Simulation summary

Crystal, Space group, System, measured, Theory, Remark, Result
NaH4GaO4, "P2/m, No. 10", -, -, PBE+D3(BJ), -, mean distance from the Na site to its 6 nearest neighbours 2.355 Å
rock-salt GaP, Fm-3m, -, "GaP (F-43m): formation enthalpy = -103.8 kJ/mol, or -0.5379 eV/atom (from red phosphorus)", DFT (PBE), -, formation energy -0.01 eV per atom
Cd2Cu2N, "P4/mmm, No. 123", -, -, DFT (PBE), -, lattice constant a 3.893 Å; lattice constant c 5.339 Å; density 7.508 g/cm³; mean distance to the nearest neighbour 2.253 Å
V2NaS4, "P2/m, No. 10", -, -, MACE-MPA-0 (machine-learned potential), -, shear modulus (Hill average) 19.19 GPa; Young's modulus (Hill average) 48.75 GPa; Poisson's ratio (Hill average) 0.270; longitudinal speed of sound in a polycrystal 4.402 km/s; transverse speed of sound in a polycrystal 2.471 km/s; elastic Debye temperature 306.2 K
MoW2Te6, -, 2D slab, -, DFT (PBEsol), -, electron affinity 3.63 eV
SnSi5C3Ge3, "Pm, No. 6", -, -, DFT (PBEsol), -, volume 15.1 Å³ per atom
MoW3Se5Te3, "Pm, No. 6", +5.4% [010]/[001] shear strain, -, DFT (LDA), -, calculated band gap 0.69 eV
VTiZr2Si8, "P2, No. 3", -, -, MACE-MPA-0 (machine-learned potential), -, volume 14.9 Å³ per atom
Bi7Pt4Sb, "R3, No. 146", -, -, DFT (r2SCAN), -, calculated band gap 0.00 eV
orthorhombic NiSi, "Pnma, No. 62", +1% [010] uniaxial strain, "NiSi (Pnma): a = 5.182, b = 3.334, c = 5.619 Å (powder X-ray diffraction, on the paper's own axes); unstrained NiSi (B31 (MnP type), Pnma): density = 5.86 g/cm³", DFT (PBE), -, lattice constant a 5.176 Å; lattice constant b 3.374 Å; lattice constant c 5.606 Å; density 5.886 g/cm³; mean distance to the nearest neighbour 2.288 Å; shortest distance from Ni to its first shell of neighbours 2.288 Å
ZnCaSi2O6 clinopyroxene, -, -, -, LAK, -, calculated smallest direct gap 5.341 eV
Ge3Cl8, "P2_1/c, No. 14", -1.6% [010] uniaxial strain, -, DFT (LDA), doubtful, mean electron effective mass 1.68 electron masses